Computed values

C10H6O6 [C2/c], at 6 GPa
functional: HSE06+D3(BJ)
remark: without LO-TO splitting
top optical phonon: 3382 cm⁻¹

MgSc2Fe [P4/mmm], +2% biaxial strain in the (001) plane, other dimensions held
functional: DFT-PBEsol
remark: without LO-TO splitting
top optical phonon: 281 cm⁻¹

ZnPbTe2 [R3m], +2% biaxial strain in the (0001) plane
functional: HSE06+D3
remark: without LO-TO splitting
top optical phonon: 205 cm⁻¹

Sn2CaBaO6 [Amm2]
functional: SevenNet-l3i5 (machine-learned potential)
remark: without LO-TO splitting
top optical phonon: 723 cm⁻¹

NiNb7 [R-3m]
functional: SevenNet-l3i5 (machine-learned potential)
remark: without LO-TO splitting
top optical phonon: 231 cm⁻¹

Mo3GeSi5 [I4mm]
functional: SevenNet-l3i5 (machine-learned potential)
remark: without LO-TO splitting
top optical phonon: 472 cm⁻¹

MnCuBaS3 [P21/m]
functional: SevenNet-0 (machine-learned potential)
remark: without LO-TO splitting
top optical phonon: 272 cm⁻¹

Zr2HfLuN4 [P2/m]
functional: hybrid DFT (HSE06)
remark: without LO-TO splitting
top optical phonon: 570 cm⁻¹

Nb8CuNi3Pt12 [R-3m]
functional: PET-OMat-S (machine-learned potential)
remark: without LO-TO splitting
top optical phonon: 336 cm⁻¹

ThFe2Si2 [I4/mmm], -3.6% uniaxial strain along [100], other dimensions held
functional: PET-OMat-S (machine-learned potential)
remark: without LO-TO splitting
top optical phonon: 441 cm⁻¹

Sn5Zn2Hf4 [P2/m]
functional: SevenNet-l3i5 (machine-learned potential)
remark: without LO-TO splitting
top optical phonon: 227 cm⁻¹

Pr2ZrO2 [I4/mmm]
functional: MACE-MPA-0 (machine-learned potential)
remark: without LO-TO splitting
top optical phonon: 427 cm⁻¹

Co3PtNi4 [Cm]
functional: EAM (force field)
remark: without LO-TO splitting
top optical phonon: 308 cm⁻¹

Ga2SeTe2 [Imm2]
functional: DFT-PBEsol
remark: without LO-TO splitting
top optical phonon: 260 cm⁻¹

In2Zr2C [R-3m]
functional: PET-OMAD-S (machine-learned potential)
remark: without LO-TO splitting
top optical phonon: 586 cm⁻¹

CS2 [Pnma], at 2 GPa
functional: r2SCAN+D3(BJ)
remark: without LO-TO splitting
top optical phonon: 1572 cm⁻¹
lab value: CS2 (Cmce) at ambient pressure: highest zone-centre phonon = 1530 cm⁻¹ (ATR infrared)

Al3CoIr2 [P4/mmm]
functional: MACE-MPA-0 (machine-learned potential)
remark: without LO-TO splitting
top optical phonon: 371 cm⁻¹

C3H5Cl5NNb [Pna21]
functional: PET-MAD-S 1.6+D3(BJ) (machine-learned potential)
remark: without LO-TO splitting
top optical phonon: 3141 cm⁻¹

Co6Fe5Mn [Cmmm]
functional: MEAM (force field)
remark: without LO-TO splitting
top optical phonon: 391 cm⁻¹

AlGaBP3 [Cm]
functional: SevenNet-0 (machine-learned potential)
remark: without LO-TO splitting
top optical phonon: 565 cm⁻¹

Ti4IrAl5 [P4/mmm]
functional: MACE-MPA-0 (machine-learned potential)
remark: without LO-TO splitting
top optical phonon: 338 cm⁻¹

IFCl2 [P-1]
functional: rVV10
remark: without LO-TO splitting
top optical phonon: 480 cm⁻¹

parawollastonite-type CdSiO3, -2% uniaxial strain along [010]
functional: DFT (r2SCAN)
remark: without LO-TO splitting
top optical phonon: 1158 cm⁻¹

C22F14 [C2/m]
functional: HSE06+D3
remark: without LO-TO splitting
top optical phonon: 2350 cm⁻¹

ScAl6BN8 [P3m1]
functional: PET-OMat-S (machine-learned potential)
remark: without LO-TO splitting
top optical phonon: 1104 cm⁻¹

PtCo2Nb [P4/mmm]
functional: DFT-PBEsol
remark: without LO-TO splitting
top optical phonon: 245 cm⁻¹

Si4CSn3 [R3m]
functional: SevenNet-0 (machine-learned potential)
remark: without LO-TO splitting
top optical phonon: 458 cm⁻¹

BeMg5S3Se3 [P3m1]
functional: PET-MAD-S 1.6 (machine-learned potential)
remark: without LO-TO splitting
top optical phonon: 592 cm⁻¹

AgMgBa6 [I4/mmm]
functional: DFT-PBEsol
remark: without LO-TO splitting
top optical phonon: 167 cm⁻¹

HfBe2 [P6/mmm], +1.5% uniaxial strain along [11-20]
functional: DFT-PBEsol
remark: without LO-TO splitting
top optical phonon: 626 cm⁻¹

Nb2Ta3CN4 [P3m1]
functional: PET-OMat-S (machine-learned potential)
remark: without LO-TO splitting
top optical phonon: 667 cm⁻¹

Cu3Si2GeP6 [C2]
functional: SevenNet-l3i5 (machine-learned potential)
remark: without LO-TO splitting
top optical phonon: 472 cm⁻¹